DFT results

LDA gives AuAsO2 [P21/m] a cell volume per atom of 13.7 A^3/atom.

r²SCAN+SOC gives rhombohedral LaHfN$_{2}$ [#166] a DOS within ~0.2 eV of E$_{F}$ of 0.264 states/eV per atom and an average Fermi velocity of 7.162 10⁵ m/s.

PBEsol gives lithium aluminum selenide [P-3m1] a stiffness matrix element C13 of 18.16 GPa, a stiffness matrix element C33 of 86.60 GPa, a stiffness matrix element C44 of 24.00 GPa, a Poisson's ratio ν$_{H}$ in the Hill approximation of 0.239, an aggregate compressional wave velocity V$_{P}$ of 4.771 km s⁻¹ and a shear sound speed (polycrystalline) of 2.794 km s⁻¹.

PBEsol gives Pb4CdTe2Se3 [Cm] a highest zone-center phonon frequency of the computed cell of 135.9 cm⁻¹.

r2SCAN predicts that tetragonal Cs$_{2}$PdCuCl$_{6}$ [#139] has a formation energy from the elements of -1.38 eV/atom.

vdW-DF-cx predicts that SiTe2 [Ibam] (+1.5% biaxial strain in the (001) plane) has a cell volume per atom of 33.0 A^3/atom.

PBEsol predicts that tetragonal Ca$_{4}$La$_{4}$IrRu [#139] (remark: without LO-TO splitting) has a highest Γ-point phonon frequency of 217 cm⁻¹.

HSE06+D3 gives RhScBr6 [C2] (on the lattice of RhAlBr6) a min. optical phonon freq. at Γ (imag. as negative) of 65.27 cm⁻¹.

r2SCAN predicts that monoclinic In2AlBi3 [Cm] (at the lattice parameters of In2AlSb3) (remark: without LO-TO splitting) has a highest Γ-point phonon frequency of 230 cm⁻¹.

HSE06 gives cubic Tl$_{3}$SO$_{4}$F [#215] (on the lattice of Cs3SO4F) a calculated lowest direct band-gap energy E$_{dir}$ of 3.949 eV.

r²SCAN+SOC gives rhombohedral Ca$_{2}$Pd$_{3}$Ag [#166] a cell volume per atom of 19.4 A^3/atom.

PET-OMat-S (machine-learned potential) gives cubic Ca$_{2}$Ge a cell volume per atom of 31.2 A^3/atom. Experimentally, Ca2Ge (P63mc) has a volume of 31.39 Å³/atom (diffraction).

TPSS gives monoclinic Ba$_{2}$SnPbO$_{6}$ [#12] (+2% uniaxial strain along [100]) a calculated lowest direct band-gap energy E$_{dir}$ of 0.489 eV.

r²SCANh gives trigonal La$_{2}$S$_{2}$Te [#164] a calculated energy gap of 2.68 eV.

PET-OMat-S (machine-learned potential) predicts that PdPt2Bi2 [R-3m] (remark: without LO-TO splitting) has a highest Γ-point phonon frequency of 149 cm⁻¹.

HSE06 predicts that orthorhombic NbSi$_{2}$ [#63] (-1.2% biaxial strain in the (001) plane) has a DOS within ~0.2 eV of E$_{F}$ of 0.311 states/eV per atom, an E(ε) − E(0) of 4.005 meV/atom and a ⟨σ$_{∥}$⟩ (tension positive) of -3.851 GPa.